* ScTiPbN in P-6m2: PBEsol volume 15.8 Å³/atom
* Nb4P5 in I4/m: r2SCAN volume 17.1 Å³/atom
* Co3Ir2Si5 in C2/m, +0.8% axial strain in the [100] direction: PET-MAD-S 1.6 (machine-learned potential) volume 11.9 Å³/atom
* Co4Al3Si in P4/mmm: PBEsol volume 11.0 Å³/atom
* ZnTiGa2 in P4/mmm: TM volume 14.6 Å³/atom
* BaSrNi2Sn2 in Cm, -0.75% biaxial strain in the (001) plane: PET-MAD-S 1.6 (machine-learned potential) volume 26.3 Å³/atom
* rock-salt cadmium(II) telluride, +1.6% axial strain in the [001] direction: CHGNet 0.3.0 (machine-learned potential) volume 28.9 Å³/atom; vs observed: unstrained CdTe (F-43m): volume = 34.01 Å³/atom (diffraction)
* ordered Ga0.2Sc0.8N in R-3m: r2SCAN volume 11.1 Å³/atom
* Sc4BiSe3 in Pmmm: r2SCAN volume 22.2 Å³/atom
* AgCu8 in I4/mmm: PET-OMat-S (machine-learned potential) volume 12.5 Å³/atom
* Cr2Co3 in I4/mmm: PET-OMat-S (machine-learned potential) volume 10.8 Å³/atom
* KTlO in C2/m, +1.6% uniaxial strain along [100]: PBEsol volume 23.2 Å³/atom; vs observed: unstrained KTlO (C2/m): volume = 23.41 Å³/atom (diffraction)
* HfTe in P4/nmm, +2.4% biaxial strain parallel to (001): LDA volume 23.1 Å³/atom
* MnNi2As in P4/mmm: PET-OMat-S (machine-learned potential) volume 12.1 Å³/atom
* ordered PtSn0.5Ge0.5Se in P21, -3% biaxial strain parallel to (001): PBEsol volume 18.6 Å³/atom
* HgSnBi2 in Pmmn: r2SCAN volume 29.8 Å³/atom
* ordered Ga0.5Al0.5Se in P-6m2, -3% biaxial strain parallel to (0001): r2SCAN+D3(BJ) volume 23.6 Å³/atom
* NbW2CrN2 in P4mm: OFR2 volume 11.4 Å³/atom
* InGa2AlP4 in I-4: GFN1-xTB (tight binding) volume 22.8 Å³/atom
* Au4Zn2Al in I4/mmm, +1.6% biaxial strain parallel to (001): r2SCAN volume 17.1 Å³/atom
* ordered Mg0.25Hg0.25Zn0.5Te in Amm2, -1% biaxial strain parallel to (010): CHGNet 0.3.0+D3(BJ) (machine-learned potential) volume 30.8 Å³/atom
* zircon-type LuCrO4, moments aligned ferromagnetically: r2SCAN volume 12.7 Å³/atom; vs observed: LuCrO4 (I41/amd): volume = 12.76 Å³/atom (diffraction)
* MgCoPt2B in P4/mmm: HSE06 volume 13.1 Å³/atom
* WRu5Si4 in P4/mmm: MS-B86bl volume 12.8 Å³/atom
* Pd6MnNiS8 in P2/m, +0.5% axial strain in the [100] direction: r2SCAN volume 17.2 Å³/atom
* Zr8In4Cd3Ga in I4/mmm: PET-OMat-S (machine-learned potential) volume 21.6 Å³/atom
* hexagonal europic chloride: PBEsol volume 24.2 Å³/atom
* CaWO4 in I41/a, +3% biaxial strain in the (100) plane: PET-OMat-S (machine-learned potential) (remark: doubtful: this method may have relaxed the cell to another structure than the given one) volume 13.5 Å³/atom; vs observed: unstrained CaWO4 (I41/a): volume = 13.03 Å³/atom (diffraction)
* Na2TlInI4 in Imma: r2SCAN volume 38.5 Å³/atom
* CrGeO3 in Pmma, moments aligned ferromagnetically: LDA volume 11.6 Å³/atom
* Co4Cu3Al in Cm: PBEsol volume 11.1 Å³/atom
* krypton in P63/mmc, P = 0.5 GPa: PET-MAD-S 1.6+D3(BJ) (machine-learned potential) volume 40.7 Å³/atom